{"compound": "tetragonal Ba2Lu2O5", "space_group": "P4/mmm", "system": "at 4 GPa", "method": "r²SCAN-L", "mean atomic volume [A^3/atom]": 17}
{"compound": "cubic Pb5Si3", "space_group": "P-43m", "method": "PET-OMat-S (machine-learned potential)", "mean atomic volume [A^3/atom]": 34}
{"compound": "La2Ag3AuSi4", "space_group": "C222", "system": "at 4.5 GPa", "method": "HSE12", "mean atomic volume [A^3/atom]": 19}
{"compound": "ScPO4", "space_group": "Cmmm", "method": "r²SCAN", "mean atomic volume [A^3/atom]": 10, "experiment": "ScPO4 (I41/amd): volume 10.50 Å³/atom (diffraction)"}
{"compound": "orthorhombic Zn2Al", "space_group": "Cmmm", "method": "vdW-DF-C09", "mean atomic volume [A^3/atom]": 15}
{"compound": "Ti3MoWAl", "space_group": "I4/mmm", "method": "HSE06", "mean atomic volume [A^3/atom]": 16}
{"compound": "orthorhombic W2IrNi", "space_group": "Pmmm", "method": "PET-OMat-S (machine-learned potential)", "mean atomic volume [A^3/atom]": 14}
{"compound": "tetragonal VNiGa2", "space_group": "P4/mmm", "method": "PBEsol", "mean atomic volume [A^3/atom]": 13}
{"compound": "orthorhombic Ca2Pd3", "space_group": "Immm", "method": "r²SCAN", "mean atomic volume [A^3/atom]": 21}
{"compound": "tetragonal Li2CdSnSe4", "space_group": "I-42m", "method": "HISS", "mean atomic volume [A^3/atom]": 26, "experiment": "Li2CdSnSe4 (Pna21): volume 25.80 Å³/atom (293 K, diffraction)"}
{"compound": "ScAl2N3", "space_group": "P-6m2", "system": "+1.5% uniaxial strain along [1-100]", "method": "MACE-MPA-0 (machine-learned potential)", "mean atomic volume [A^3/atom]": 11}
{"compound": "trigonal Zr4CSb2P", "space_group": "P-3m1", "method": "OFR2", "mean atomic volume [A^3/atom]": 19}
{"compound": "tetragonal Li2NaAuO", "space_group": "P4/mmm", "method": "HSE06", "mean atomic volume [A^3/atom]": 15}
{"compound": "hexagonal Zr4RuAlC2", "space_group": "P-6m2", "method": "HSE12s", "mean atomic volume [A^3/atom]": 16}
{"compound": "tetragonal YAsTe", "space_group": "P4/nmm", "system": "at 3 GPa", "method": "rev-vdW-DF2", "mean atomic volume [A^3/atom]": 24}
{"compound": "Zr2ZnAl3", "space_group": "P63/mmc", "method": "LDA", "mean atomic volume [A^3/atom]": 17}
{"compound": "trigonal YTi2N3", "space_group": "P-3m1", "method": "r²SCAN", "mean atomic volume [A^3/atom]": 11}
{"compound": "PbO", "space_group": "Fm-3m", "method": "PBEsol", "mean atomic volume [A^3/atom]": 17, "experiment": "PbO (P4/nmm): volume 19.64 Å³/atom (2 K, diffraction)"}
{"compound": "MgO", "space_group": "Fm-3m", "system": "+1% uniaxial strain along [001]", "method": "optPBE-vdW", "mean atomic volume [A^3/atom]": 10, "experiment": "unstrained MgO (Fm-3m): volume 9.28 Å³/atom (77 K, diffraction)"}
{"compound": "Ga3BP4", "space_group": "R3m", "method": "HSE06", "mean atomic volume [A^3/atom]": 18}
{"compound": "cubic WFe3", "space_group": "Pm-3m", "method": "PBEsol", "mean atomic volume [A^3/atom]": 11}
{"compound": "orthorhombic La4RuIr", "space_group": "Cmmm", "method": "r²SCAN", "mean atomic volume [A^3/atom]": 33}
{"compound": "orthorhombic dicobalt carbide", "space_group": "Pnnm", "method": "LAK", "mean atomic volume [A^3/atom]": 9, "experiment": "volume 9.38 Å³/atom (diffraction)"}
{"compound": "tetragonal Ba2Cu2CoO2S2", "space_group": "I4/mmm", "system": "at 6 GPa", "method": "PBEsol", "mean atomic volume [A^3/atom]": 15}